Computed values

Heusler MnNi2Sb in No. 225; PET-OMat-S (machine-learned potential); atomic volume 13.9 Å3/atom [expt.: volume = 13.50 Å³/atom (diffraction)]
NbV4Pd5 in P4/mmm; BEEF-vdW; calculated E_gap 0.00 eV
tetragonal Ta2Pb in No. 139; PET-OMat-S (machine-learned potential) (remark: without LO-TO splitting); top zone-centre optical mode 157 cm^-1
Ir4Zn3Si in I4/mmm; PET-MAD-S 1.6 (machine-learned potential) (remark: without LO-TO splitting); top zone-centre optical mode 310 cm^-1
VMo2SiN2 in P4mm; LDA; DOS within ~0.2 eV of E_F 0.628 states/eV per atom
HgPb4Se5 in R-3m; GFN1-xTB (tight binding) (remark: without LO-TO splitting); top zone-centre optical mode 202 cm^-1
tetragonal RbCu2Zn2As3 in No. 115; PET-OMat-S (machine-learned potential); Voigt–Reuss–Hill shear modulus 15.69 GPa; isotropic Young's modulus in the Voigt–Reuss–Hill (VRH) scheme 41.19 GPa; elastic constant C11 64.02 GPa; elastic constant C12 22.11 GPa; elastic constant C13 27.02 GPa; elastic constant C33 49.96 GPa
Ir7In in Fm-3m; HSE06; minimum optical phonon frequency ω_min at the Γ point (imaginary modes negative) 93.23 cm^-1
AlNb3 in Immm, on the lattice of AlW3; LDA; DOS within ~0.2 eV of E_F 1.010 states/eV per atom; mean Fermi velocity ⟨v_F⟩ 3.426 10⁵ m/s
orthorhombic LaTaN2O in No. 69, started as C2/m; RPA@r²SCAN; relative total energy (Fmmm phase taken as zero) 0.520 meV/atom
monoclinic ordered Cu3VS2Te0.5Se1.5 in No. 8, -0.5% biaxial strain in the (001) plane; r2SCAN; calculated E_gap 0.94 eV
L12 PtCu3, -3% uniaxial strain along [110]; r2SCAN; DOS within ~0.2 eV of E_F 0.422 states/eV per atom; total energy per atom referenced to zero strain 6.884 meV/atom; stress along the uniaxial loading direction (positive for tension) -6.289 GPa
orthorhombic BaAg2MnS4 in No. 23, +1.5% shear strain between [001] and [100]; optB88-vdW; DOS within ~0.2 eV of E_F 0.371 states/eV per atom; spin polarisation in the vicinity of the Fermi level 87.33 %; highest spin magnetic moment among all atomic sites 2.942 μB
Mn3Al2Si in Cmmm; PET-OMat-S (machine-learned potential); B_0 134 GPa
hexagonal WTe2 in No. 187, -1.5% biaxial strain in the (0001) plane; TASK; electron band mass 0.47 m_0
C6H15N3O7 in P21; r²SCAN+D3(BJ); unit-cell parameter b 5.419 Å; unit-cell parameter c 12.67 Å; ρ_calc 1.541 g/cc; ⟨d_NN⟩ 1.120 Å; β (conventional cell) 94.49 °; d_min(H–first shell) 1.023 Å [expt.: a = 7.851, b = 5.441, c = 12.806 Å (X-ray diffraction, on the paper's own axes)]